| Crystal | Symmetry | System | Theory | Remark | V/N [Å³/atom] | observed |
|---|---|---|---|---|---|---|
| orthorhombic Ba4CuAg7 | Fmm2 | - | DFT (r2SCAN) | - | 29.1 | - |
| cubic ScRu3C | Pm-3m | - | DFT (r2SCAN) | - | 13.3 | - |
| orthorhombic In5As3S2O | Pmm2 | - | DFT (PBEsol) | - | 27.6 | - |
| In4GaAsSb4 | Imm2 | at 6 GPa | PBE0 | - | 29.3 | - |
| cubic RhSbSe | P213 | - | HISS | - | 19.6 | - |
| rhombohedral Ga4AlAs3Sb2 | R3m | - | PET-OMAD-S+D3(BJ) (machine-learned potential) | - | 24.2 | - |
| CaSnO3 | Cmcm | - | DFT (LDA) | - | 11.7 | CaSnO3 (Pm-3m): volume = 10.97 Å³/atom (diffraction) |
| tetragonal V2Cr3 | I4/mmm | - | r²SCAN+rVV10 | - | 11.9 | - |
| Mo2Sn3Pb | Fmm2 | - | DFT (r2SCAN) | - | 21.3 | - |
| L21 YAg2In | - | - | DFT (LDA) | - | 19.7 | volume = 20.66 Å³/atom (diffraction) |
| orthorhombic CoPt3O6 | Cmmm | - | r²SCANh | not the ground state | 11.0 | - |
| rhombohedral CuGeSbTe | R3m | - | HSE12s | - | 27.4 | - |
| monoclinic Pb4Cd2S3Se3 | C2/m | uniaxial strain ε = +1.5% along [010] | PET-OMat-S (machine-learned potential) | - | 26.6 | - |
| monoclinic MgCdHgSe3 | Cm | - | PET-OMAD-S (machine-learned potential) | - | 27.6 | - |
| orthorhombic Si3Ge2C | Imm2 | - | SevenNet-l3i5 (machine-learned potential) | doubtful: it relaxed to a cell whose proportions differ from the given one's by over 8% | 17.4 | - |
| orthorhombic HgBe3Te4 | Amm2 | - | LDA+SOC | - | 24.2 | - |
| HfZn3 | Pm-3m | - | PET-OMAD-S (machine-learned potential) | - | 15.9 | - |
| tetragonal MoCo4Al3 | P4/mmm | - | DFT (PBEsol) | - | 11.9 | - |
| rhombohedral Sc2SbAsO6 | R3m | ε_biax = -0.8% in the (10-10) plane | PET-OMat-S+D3(BJ) (machine-learned potential) | - | 14.6 | - |
| trigonal CsSrAlI6 | P312 | - | DFT (r2SCAN) | - | 51.1 | - |
| A15 Mo3Ge | Pm-3n | - | MS1 | - | 14.9 | - |
| trigonal ZrP2O6F2 | P-3m1 | - | r²SCAN+D3(BJ) | - | 13.6 | - |
| LaPdAuAg | R3m | - | SevenNet-l3i5 (machine-learned potential) | - | 22.6 | - |
| orthorhombic VW | Cmme | - | DFT (LDA) | - | 14.0 | - |
| KNbO3 | P4mm | - | hybrid DFT (HSE06) | - | 13.0 | volume = 12.98 Å³/atom (diffraction) |
| tetragonal SnSi3 | P-4m2 | under an applied pressure of 0.5 GPa | DFT (PBEsol) | - | 23.1 | - |
| NiAs-type IrSn | P63/mmc | at 3 GPa | DFT (PBEsol) | - | 18.9 | IrSn (P63/mmc) at ambient pressure: volume = 19.05 Å³/atom (diffraction) |
| orthorhombic boron nitride | Fmm2 | under an applied pressure of 0.5 GPa | r²SCAN+rVV10 | - | 8.7 | BN (F-43m) at ambient pressure: volume = 5.91 Å³/atom (diffraction) |
| trigonal InAl3N2As2 | P3m1 | - | DFT (LDA) | - | 17.0 | - |
| rhombohedral Ba3As2O8 | R-3m | - | DFT (PBEsol) | - | 15.5 | volume = 15.63 Å³/atom (diffraction) |
| NbCrN | P4/nmm | +2% uniaxial strain along [001] | DFT (PBEsol) | - | 11.0 | unstrained NbCrN (P4/nmm): volume = 11.36 Å³/atom (diffraction) |
| triclinic KBiIn2I5Cl | P1 | - | PET-MAD-S 1.6 (machine-learned potential) | - | 44.7 | - |